Computed values

Cu2ZnSnO4 in P-1, no. 2 (P-1-type ordering) was studied in HSE06, where its calculated band gap equals 1.9 eV.

ZrPdSi in Pnma (+3% biaxial strain in the (001) plane) was studied in HISS, where its calculated band gap equals 0.0 eV.

Within CAM-B3LYP, In2S3 in Cc, no. 9 is found to have a calculated band gap of 5.4 eV. Experimentally, In2S3 (β, I41/amd) has a band gap of 2.1 eV (indirect).

Within LDA, Ag3TeSe4 in Cmmm is found to have a calculated band gap of 0.0 eV.

PbZnS2 in P3m1 was studied in HSE06@PBE, where its calculated band gap equals 1.5 eV.

Within HSE06, Ba3CaS4 in P4/mmm is found to have a calculated band gap of 3.1 eV.

CSe2 in Pbcn, no. 60 was studied in DD-r2SCANH, where its calculated band gap equals 4.3 eV.

Within r2SCAN0, GeH2ClI in Pna21 (at 4 GPa) is found to have a calculated band gap of 5.2 eV.

Within optB88-vdW, Cu2HgSiO4 in Pmn2_1, no. 31 (-2.25% uniaxial deformation along [010], cell otherwise fixed) is found to have a calculated band gap of 0.0 eV.

Within BLYP, MgGeIn2Ga2O8 in Cm, no. 8 is found to have a calculated band gap of 1.2 eV.

MgMoS4 in P2/c, no. 13 was studied in HSE06, where its calculated band gap equals 0.0 eV.

orthorhombic-I ZrO2 in Pbca (+1.6% biaxial strain in the (001) plane) was studied in r2SCAN, where its calculated band gap equals 4.1 eV. Measurements on ZrO2 (phase not stated) find a band gap of 5.8 eV (gate oxide).

Rb6H4ClF in C2/m was studied in GW (G0W0 from r2SCAN), where its calculated band gap equals 5.7 eV.

Within SG4, ScAg5 in C2/m, no. 12 ((010) in-plane biaxial strain of -1%) is found to have a calculated band gap of 0.0 eV.

Within HSE06@PBE, CsPbCO3H in P-6m2, no. 187 is found to have a calculated band gap of 1.8 eV.

Within r2SCAN, TaNbPt in P4/nmm is found to have a calculated band gap of 0.0 eV.

TiSe2 in R3m was studied in GFN1-xTB (tight binding) (remark: doubtful: it relaxed to a cell whose proportions differ from the given one's by over 8%), where its calculated band gap equals 0.0 eV. In the lab, TiSe2 (1T, normal (undistorted) phase, P-3m1) shows a band gap of 0.08 eV (single crystal, ARPES).

Within HSE06, PbSn2Zn2Te5 in I4mm, no. 107 is found to have a calculated band gap of 0.0 eV.

InSb3S2Te4 in Pm, no. 6 ((001) in-plane biaxial strain of +2%) was studied in evGW@r2SCAN, where its calculated band gap equals 0.5 eV.

Within r2SCAN, ordered In0.2Al0.8As0.2P0.2Sb0.6 in P1, no. 1 is found to have a calculated band gap of 1.1 eV.

Within PBE0, TiZrSnS6 in R-3, no. 148 (R-3 chemical order, 100% hetero-pairs) is found to have a calculated band gap of 1.8 eV.

Ca2TaTiO6 in R3, no. 146 was studied in HSE06, where its calculated band gap equals 0.0 eV.

TaRe3S5Te3 in Pm, no. 6 was studied in optB86b-vdW, where its calculated band gap equals 0.0 eV.

In2Te3 in P3m1, no. 156 was studied in HSE03, where its calculated band gap equals 0.0 eV. In experiments on In2Te3 (α, F-43m), the band gap is 1.1 eV (298 K).